DFT results

v2-sregTM gives cubic Tl2SiF6 in Fm-3m a calculated lowest direct bandgap of 4.919 eV.
DFT-HSE06 gives cubic KLi₃TiS₄ in P-43m, #215 a calculated lowest direct bandgap of 4.201 eV.
DFT-r2SCAN gives cubic NaLuRuH₆ in F-43m, #216 (+6.75% shear strain between [110] and [001]) a calculated lowest direct bandgap of 3.009 eV.
DFT-PBEsol predicts that trigonal Sr₃Ti₂GeO₉ in P-3m1, #164 has a calculated lowest direct bandgap of 2.568 eV.
r2SCAN+D3(BJ) predicts that tetragonal SrCa₃S₄ in P4/mmm, #123 (+1.5% uniaxial strain along [110]) has a calculated lowest direct bandgap of 2.801 eV.
HSEsol predicts that rhombohedral AlSiSe in R-3m, #166 (on the lattice of AlSiS) has a calculated lowest direct bandgap of 2.650 eV.
HISS+SOC gives monoclinic N₂Se₃O in Cc, #9 a calculated lowest direct bandgap of 2.604 eV.
DFT-HSE06 gives tetragonal SrCu₂O₂ in I4₁/amd, #141 (-0.8% uniaxial strain along [110]) a calculated lowest direct bandgap of 3.140 eV. In the lab, unstrained SrCu2O2 (I41/amd) shows a band gap of 3.3 eV (298 K).
HSE12s gives triclinic CsGaGeBrCl₅ in P1, #1 a calculated lowest direct bandgap of 4.127 eV.
DFT-r2SCAN predicts that monoclinic CaIn₂S₃O in Cm, #8 has a calculated lowest direct bandgap of 2.031 eV.
r2SCAN+D3(BJ) gives SbTe2 in C2/m a calculated lowest direct bandgap of 0.378 eV.
evGW0@r2SCAN predicts that monoclinic PdTeO₃ in P2₁/m, #11 (+0.5% biaxial strain in the (001) plane) has a calculated lowest direct bandgap of 2.396 eV.
DFT-HSE06 predicts that Ba2CaZnC4O12 in Pm has a calculated lowest direct bandgap of 5.833 eV.
sX-LDA gives cubic CdTe (+2.25% shear strain between [110] and [001]) a calculated lowest direct bandgap of 1.118 eV. As measured, unstrained CdTe (zinc blende, F-43m) has a band gap of 1.5 eV.
evGW0@r2SCAN predicts that tetragonal Ga₂AlP₂N in I-4m2, #119 has a calculated lowest direct bandgap of 1.680 eV.
SCAN+rVV10 gives orthorhombic GeSi₃ in Cmcm, #63 a calculated lowest direct bandgap of 0.742 eV.
HSE06+D3 predicts that calomel (HgCl) has a calculated lowest direct bandgap of 4.135 eV.
DFT-PBEsol predicts that tetragonal Al₂SnSe in I-42d, #122 has a calculated lowest direct bandgap of 0.915 eV.
DFT-HSE06 predicts that tetragonal Li₃NbO₄ in I4/mmm, #139 (-1.5% biaxial strain in the (110) plane) has a calculated lowest direct bandgap of 2.729 eV, an energy relative to the unstrained structure of 3.083 meV per atom and an average in-plane stress (tensile positive) of -3.781 GPa.
LMBJ gives monoclinic SrC₂N₂Se₂ in C2/c, #15 (on the lattice of CaC2N2Se2) a calculated lowest direct bandgap of 4.153 eV.
DD-r2SCANH gives trigonal LiScTe₂ in P3m1, #156 a calculated lowest direct bandgap of 2.158 eV.
DFT-HSE06 gives tetragonal InAl₂N₃ in I-4m2, #119 (at 10 GPa) a calculated lowest direct bandgap of 3.240 eV.
DFT-r2SCAN predicts that CaCl2-type GeO₂ in Pnnm, #58 (at 4.5 GPa) has a calculated lowest direct bandgap of 2.739 eV. Experimentally, GeO2 (rutile, P42/mnm) at ambient pressure has a band gap of 4.68 eV (10 K, optical absorption).
DFT-HSE06 predicts that tetragonal ZnTa₂O₆ in P4₂/mnm, #136 has a calculated lowest direct bandgap of 4.455 eV. In experiments on ZnTa2O6 (Pbcn), the band gap is 4.36 eV.